Task: estimate the MACE-MPA-0 (machine-learned potential) result for vacancy-ordered double perovskite Cs₂SnI₆.
Answer: shear modulus (Hill average) 3.32 GPa, Young's modulus (Hill average) 8.88 GPa, elastic constant C11 11.88 GPa, elastic constant C12 7.67 GPa, elastic constant C44 4.51 GPa and Poisson's ratio (Hill average) 0.337

Task: estimate the SevenNet-0 (machine-learned potential) result for TaW₂Mo₂ (I4/mmm).
Answer: shear modulus (Hill average) 26.12 GPa, Young's modulus (Hill average) 75.66 GPa, elastic constant C11 295.3 GPa, elastic constant C12 229.1 GPa, elastic constant C13 215.3 GPa and elastic constant C33 283.2 GPa

Q: What does PBEsol give for Ga₅PAs₂Sb₂ (R3m)?
A: The shear modulus (Hill average) is 36.07 GPa, the Young's modulus (Hill average) is 90.70 GPa, the elastic constant C11 is 114.1 GPa, the elastic constant C12 is 39.96 GPa, the elastic constant C13 is 31.04 GPa and the elastic constant C33 is 128.2 GPa.

Task: estimate the r²SCAN result for NaLiSrGeS₄ (I4̄).
Answer: shear modulus (Hill average) 19.03 GPa, Young's modulus (Hill average) 49.34 GPa, highest zone-centre vibration of the computed cell 398.8 cm⁻¹, Poisson's ratio (Hill average) 0.296, longitudinal speed of sound in a polycrystal 4.714 km/s and transverse speed of sound in a polycrystal 2.536 km/s

Task: estimate the PET-OMat-S (machine-learned potential) result for FeRu (P4/mmm).
Answer: shear modulus (Hill average) 131.5 GPa, Young's modulus (Hill average) 287.7 GPa, energy of mixing from Ru and Fe in the Fm-3m structure 51.89 meV/atom, Poisson's ratio (Hill average) 0.094, longitudinal speed of sound in a polycrystal 5.247 km/s and transverse speed of sound in a polycrystal 3.512 km/s

Q: What does PET-MAD-S 1.6 (machine-learned potential) give for L12 Pd₃Au?
A: The shear modulus (Hill average) is 38.07 GPa, the Young's modulus (Hill average) is 105.7 GPa and the energy of mixing from Au and Pd in the Fm-3m structure is -36.11 meV/atom.

Task: estimate the PET-OMat-S (machine-learned potential) result for LuCuAuIn (F4̄3m).
Answer: shear modulus (Hill average) 25.83 GPa, Young's modulus (Hill average) 70.81 GPa, highest zone-centre vibration of the computed cell 120.4 cm⁻¹, energy of mixing from LuAu2In and LuCu2In in the Fm-3m structure 20.10 meV/atom, Poisson's ratio (Hill average) 0.371 and longitudinal speed of sound in a polycrystal 3.245 km/s

Q: What does r2SCAN+rVV10 give for Hf₄TeSe₆S (P3m1)?
A: The shear modulus (Hill average) is 23.01 GPa, the Young's modulus (Hill average) is 55.84 GPa and the Poisson's ratio (Hill average) is 0.213.

Q: What does rigid-ion Morse (force field) give for cubic perovskite SrTiO₃?
A: The shear modulus (Hill average) is 96.35 GPa, the Young's modulus (Hill average) is 242.9 GPa, the elastic constant C11 is 255.2 GPa, the elastic constant C12 is 126.0 GPa and the elastic constant C44 is 125.9 GPa.
Measurements on it find a shear modulus of 115 GPa, a Young's modulus of 285 GPa, a C11 of 318.1 GPa (cubic, single crystal), a C12 of 105 GPa (cubic) and a C44 of 121.5 GPa (cubic, single crystal, 298 K, adiabatic).

Q: What does PET-OMAD-S+D3(BJ) (machine-learned potential) give for Al5In3Ga2As10 (Pm)?
A: The shear modulus (Hill average) is 31.31 GPa, the Young's modulus (Hill average) is 81.22 GPa, the highest zone-centre vibration of the computed cell is 373.9 cm⁻¹, the energy of mixing from In4GaAs5 and Al4GaAs5 in the Cm structure is 5.097 meV/atom, the Poisson's ratio (Hill average) is 0.297 and the Vickers hardness (empirical estimate) is 4.727 GPa.

Q: What does PBE give for LiGaSe₂ (R3m) (remark: doubtful)?
A: The shear modulus (Hill average) is 13.26 GPa, the Young's modulus (Hill average) is 34.96 GPa, the elastic constant C11 is 62.97 GPa, the elastic constant C12 is 33.02 GPa, the elastic constant C13 is 15.52 GPa and the elastic constant C33 is 44.51 GPa.

Task: estimate the SevenNet-l3i5 (machine-learned potential) result for CdHgSTe (P3m1).
Answer: shear modulus (Hill average) 10.48 GPa, Young's modulus (Hill average) 28.73 GPa, elastic constant C11 50.86 GPa, elastic constant C12 33.03 GPa, elastic constant C13 26.02 GPa and elastic constant C33 62.04 GPa

Task: estimate the MACE-MPA-0 (machine-learned potential) result for Zr₃CN₂ (P6₃22).
Answer: shear modulus (Hill average) 139.3 GPa, Young's modulus (Hill average) 344.9 GPa, highest zone-centre vibration of the computed cell 626.6 cm⁻¹ and energy of mixing from ZrN and ZrC in the P63/mmc structure -47.58 meV/atom

Task: estimate the PET-OMat-S (machine-learned potential) result for Mn₂Fe₃Pt₃Ni₄ (Pm).
Answer: shear modulus (Hill average) 120.7 GPa, Young's modulus (Hill average) 316.9 GPa, highest zone-centre vibration of the computed cell 267.0 cm⁻¹, energy of mixing from Fe5Pt3Ni4 and Mn5Pt3Ni4 in the Pm structure -9.677 meV/atom, Poisson's ratio (Hill average) 0.312 and longitudinal speed of sound in a polycrystal 5.870 km/s

Task: estimate the PET-MAD-S 1.6 (machine-learned potential) result for LiAg₂Cd (P4/mmm).
Answer: shear modulus (Hill average) 19.40 GPa, Young's modulus (Hill average) 52.68 GPa, elastic constant C11 66.18 GPa, elastic constant C12 58.40 GPa, elastic constant C13 57.47 GPa and elastic constant C33 80.18 GPa

Task: estimate the PET-OMAD-S (machine-learned potential) result for HfTi₂N₃ (Immm).
Answer: shear modulus (Hill average) 149.9 GPa and Young's modulus (Hill average) 376.2 GPa

Task: estimate the MACE-MPA-0 (machine-learned potential) result for InGa₆Sb₇ (Imm2).
Answer: shear modulus (Hill average) 24.14 GPa, Young's modulus (Hill average) 61.99 GPa, Poisson's ratio (Hill average) 0.284 and Vickers hardness (empirical estimate) 3.646 GPa

Q: What does SevenNet-l3i5 (machine-learned potential) give for MgZn₂SiO₅ (P4/nmm)?
A: The shear modulus (Hill average) is 52.96 GPa, the Young's modulus (Hill average) is 142.2 GPa, the elastic constant C11 is 246.3 GPa, the elastic constant C12 is 85.74 GPa, the elastic constant C13 is 125.6 GPa and the elastic constant C33 is 192.7 GPa.

Q: What does PET-OMat-S (machine-learned potential) give for Ni₇PtGeSi₃ (Pm)?
A: The shear modulus (Hill average) is 40.68 GPa, the Young's modulus (Hill average) is 112.9 GPa, the highest zone-centre vibration of the computed cell is 411.3 cm⁻¹, the Poisson's ratio (Hill average) is 0.388, the longitudinal speed of sound in a polycrystal is 4.972 km/s and the transverse speed of sound in a polycrystal is 2.131 km/s.

Q: What does PET-OMat-S (machine-learned potential) give for SnSiC₂ (I4̄2d)?
A: The shear modulus (Hill average) is 122.2 GPa, the Young's modulus (Hill average) is 292.6 GPa, the elastic constant C11 is 275.7 GPa, the elastic constant C12 is 103.1 GPa, the elastic constant C13 is 106.2 GPa and the elastic constant C33 is 267.9 GPa.

Task: estimate the MACE-MPA-0 (machine-learned potential) result for CaMgSnPBr₃ (Pmmm).
Answer: shear modulus (Hill average) 17.09 GPa, Young's modulus (Hill average) 43.96 GPa, highest zone-centre vibration of the computed cell 199.4 cm⁻¹, Poisson's ratio (Hill average) 0.286, longitudinal speed of sound in a polycrystal 3.879 km/s and transverse speed of sound in a polycrystal 2.124 km/s

Q: What does PET-MAD-S 1.6 (machine-learned potential) give for Zn₅S₄Se (R3m)?
A: The shear modulus (Hill average) is 33.33 GPa, the Young's modulus (Hill average) is 86.62 GPa, the elastic constant C11 is 124.2 GPa, the elastic constant C12 is 49.41 GPa, the elastic constant C13 is 41.45 GPa and the elastic constant C33 is 134.3 GPa.

Q: What does PET-OMat-S (machine-learned potential) give for NbTe4 (P4/mcc)?
A: The shear modulus (Hill average) is 12.52 GPa, the Young's modulus (Hill average) is 32.50 GPa, the elastic constant C11 is 48.78 GPa, the elastic constant C12 is 12.81 GPa, the elastic constant C13 is 19.65 GPa and the elastic constant C33 is 39.99 GPa.

Task: estimate the MACE-MPA-0 (machine-learned potential) result for AlGaSb2 (Cm).
Answer: shear modulus (Hill average) 25.76 GPa, Young's modulus (Hill average) 66.18 GPa and highest zone-centre vibration of the computed cell 287.0 cm⁻¹